Computed values

When BiSbTe₃ (R3m, no. 160) (at 8 GPa) is calculated with GGA-PBEsol, the change in volume is -12.30 %.
We ran r²SCAN on tetragonal lead titanate (uniaxial [110] strain of -0.8%) (remark: doubtful) and found that its mean electron mass is 0.97 m_e.
We ran PET-OMat-S (machine-learned potential) on KMgAs (P63mc) and found that its shear modulus (Hill average) is 13.48 GPa, its Young's modulus (Hill average) is 33.97 GPa, its elastic constant C11 is 65.48 GPa, its elastic constant C12 is 25.11 GPa, its elastic constant C13 is 3.61 GPa and its elastic constant C33 is 35.03 GPa.
We ran CHGNet 0.3.0 (machine-learned potential) on ordered PbZr₀.₅Ti₀.₅O₃ (P4/mmm, no. 123) (at 5 GPa) and found that its volume is 13.4 Å³/atom.
When strontium titanium tin oxide (SrTi₂SnO₆) (P4/mmm, no. 123) is calculated with GGA-PBEsol (remark: without LO-TO splitting), the top optical phonon is 730 cm-1.
When LuYZrTa intermetallic (Pmm2, no. 25) is calculated with r²SCAN, the volume is 24.7 Å³/atom.
When RbNaBeF4 (P63) is calculated with r²SCAN, the density is 2.832 g/cm³, the mean distance to the nearest neighbour is 1.828 Å, the lattice constant a is 5.381 Å, the lattice constant c is 9.048 Å and the mean distance from the Rb site to its 9 nearest neighbours is 2.976 Å.
We ran GGA-PBEsol on CuSn₄ intermetallic (Ccce, no. 68) (uniaxial [010] strain of -3%) and found that its lattice constant a is 6.367 Å, its lattice constant b is 11.47 Å, its lattice constant c is 6.347 Å, its density is 7.718 g/cm³, its mean distance to the nearest neighbour is 2.743 Å and its shortest distance from Sn to its first shell of neighbours is 2.743 Å.
We ran r²SCAN on a sheet of TiPt2S2Se4 (+2% uniaxial strain along a shortest lattice vector) (remark: doubtful) and found that its ionization energy is 5.94 eV.
When YPdGa₂ intermetallic (Cmmm, no. 65) is calculated with GGA-PBE, the energy of formation is -0.74 eV/atom.
When ZnN4H8Br2 (C2/m) (+2% biaxial strain in the (001) plane, other dimensions held) is calculated with DFT-LDA, the mean electron mass is 0.58 m_e.
When SrCaTi2O6 (I-42m) (-3.6% biaxial strain in the (001) plane) is calculated with r2SCAN+D3(BJ)-ATM, the volume is 11.0 Å³/atom.
When ordered Ge₀.₅Si₀.₅O₂ (I4̄, no. 82) ((001)-plane biaxial strain: +1.5%) is calculated with rigid-ion Morse (force field) (remark: doubtful), the energy relative to the unstrained cell is 2.779 meV/atom and the mean in-plane stress, positive in tension is 1.552 GPa.
When K₃Mn₂O₆Sb (C2/m, no. 12) is calculated with PBE+U, the lattice constant a is 5.699 Å, the lattice constant b is 9.873 Å, the lattice constant c is 6.406 Å and the β of the conventional cell is 107.2 °.
When CSi₆Sn (R3m, no. 160) is calculated with DFT-LDA (remark: doubtful), the density of states within about 0.2 eV of the Fermi level is 0.067 states/eV per atom.
We ran GGA-PBEsol on Ge₂N₄Si (R3m, no. 160) ((112̄0)-plane biaxial strain: +3%) and found that its mean electron mass is 0.39 m_e.
When a 2D form of tantalum disulfide (TaS₂) is calculated with GGA-PBEsol, the density of states within about 0.2 eV of the Fermi level is 0.759 states/eV per atom and the mean in-plane Young's modulus of the sheet is 108.0 N/m.
We ran GGA-PBE on ordered In₀.₄Al₀.₆P₀.₂Sb₀.₈ (R3m, no. 160) and found that its energy of formation is -0.15 eV/atom.
We ran rev-vdW-DF2 on hexagonal NiSe (P63/mmc) and found that its volume is 15.3 Å³/atom. In the lab, NiSe (P63/mmc) shows a volume of 15.55 Å³/atom (diffraction).
When CeCu3GaAl (P2/m) is calculated with RPBE (remark: doubtful: it includes the strain energy of another functional's geometry), the energy of formation is -0.30 eV/atom.
When CsCl-type InPd ((001)-plane biaxial strain: +3%) is calculated with PET-MAD-S 1.6 (machine-learned potential), the volume is 17.7 Å³/atom.
When PbSi5N8 (Pm) is calculated with GGA-PBE, the calculated smallest direct gap is 1.639 eV.
When ordered Ge₁.₅Si₁.₅C (P3m1, no. 156) is calculated with DFT-LDA, the energy of formation is 0.46 eV/atom.
We ran WC on PtCuAl₄ intermetallic (P4/mmm, no. 123) and found that its density of states within about 0.2 eV of the Fermi level is 0.359 states/eV per atom.